Simulation summary

1. zinc-blende BSb: DFT (PBEsol) volume 18.4 Å³/atom
2. 2H-WS₂ in P6₃/mmc, No. 194, uniaxially strained by -2.25% along [112̄0], zero transverse strain: LAK theoretical smallest direct gap 2.132 eV; vs lab value: WS2 (P63/mmc): smallest direct gap = 1.97 eV (roughly, as the A exciton's energy, at an unstated temperature, by spectroscopic ellipsometry, on exfoliated multilayer flakes)
3. Ge3C in P3m1: DFT (PBE) density of states within about 0.2 eV of the Fermi level 0.134 states/eV per atom
4. trigonal LaCeO₃ in P3m1, No. 156: DFT (PBEsol) lattice constant a 3.851 Å, lattice constant c 6.005 Å, density 7.039 g/cm³, mean distance to the nearest neighbour 2.379 Å, shortest distance from La to its first shell of neighbours 2.342 Å, longest distance from La to its first shell of neighbours 2.656 Å
5. orthorhombic TaSiCSn in Pmm2, No. 25, under an applied pressure of 2.5 GPa: DFT (r2SCAN) volume 16.6 Å³/atom
6. rhombohedral GaBN₂ in R3m, No. 160, under an applied pressure of 20 GPa: WC hole mass (harmonic mean over directions) 0.610 m_e
7. W3Ag in Cmmm: DFT (PBEsol) volume 15.9 Å³/atom
8. orthorhombic KNa₂Cl₃ in Immm, No. 71, +1% uniaxial deformation along [100]: DFT (PBEsol) volume 24.8 Å³/atom
9. trigonal ordered WSe₀.₅Te₁.₅ in P3m1, No. 156: rev-vdW-DF2 theoretical smallest direct gap 0.500 eV
10. orthorhombic ordered InTe₀.₅S₀.₅ in Fmmm, No. 69, -1.6% uniaxial deformation along [001]: DFT (r2SCAN) (remark: doubtful: the gap is so narrow that the bands may be crossed or inverted) theoretical smallest direct gap 0.129 eV
11. BiSbTe₃, two-dimensional crystal: hybrid DFT (HSE06) (remark: doubtful) electron affinity 4.17 eV
12. SrFeCO2 in P4/mmm, +1.5% uniaxial strain along [001]: DFT (LDA) density of states within about 0.2 eV of the Fermi level 0.435 states/eV per atom, spin polarisation near the Fermi level -12.04 %, largest spin moment on one atom 1.900 μB
13. Cu6SnPb in Pmm2: DFT (PBEsol) volume 14.4 Å³/atom
14. orthorhombic HfMoP₂ in Imm2, No. 44, -1.6% uniaxial deformation along [001]: DFT (PBE) longest distance from Hf to its first shell of neighbours 2.603 Å, mean transverse strain 0.448 %
15. tetragonal MnPdNi₆ in P4/mmm, No. 123: PET-OMat-S (machine-learned potential) bulk modulus 178 GPa
16. beta′-AgZn in Pm-3m, +1% uniaxial strain along [111], other dimensions held: PET-OMAD-S (machine-learned potential) energy relative to the unstrained cell 0.853 meV/atom, uniaxial stress, positive in tension 1.779 GPa
17. tetragonal Sr₂HfSnO₆ in P4/mbm, No. 127: r2SCAN+rVV10 mean electron effective mass 0.38 m_e
18. monoclinic ordered TaS₀.₅Se₁.₅ in Cm, No. 8: TPSS (remark: doubtful: it includes the strain energy of another functional's geometry) energy relative to the Pm order -0.614 meV/atom
19. monoclinic ZrPtSe₄ in P2/c, No. 13, (100) in-plane biaxial strain of -1%: DFT (r2SCAN) theoretical band gap 0.61 eV
20. TiTaCo6 in P4/mmm: DFT (LDA) net magnetic moment 0.00 μB/atom
21. rhombohedral ordered In₁.₅Ga₀.₅O₃ in R3, No. 146, under +1.5% shear between [112̄0] and [0001]: DFT (LDA) theoretical band gap 0.95 eV
22. MnHg2Te3 in Cm, +3% shear strain between [010] and [001]: optB86b-vdW+U net magnetic moment 0.00 μB/atom
23. 2H-SiC: DFT (PBEsol) energy relative to the Cm structure -265.1 meV/atom
24. orthorhombic ordered NbAs₀.₅P₀.₅ in Imm2, No. 44, (001) in-plane biaxial strain of -1.5%: DFT (PBE) volume 16.7 Å³/atom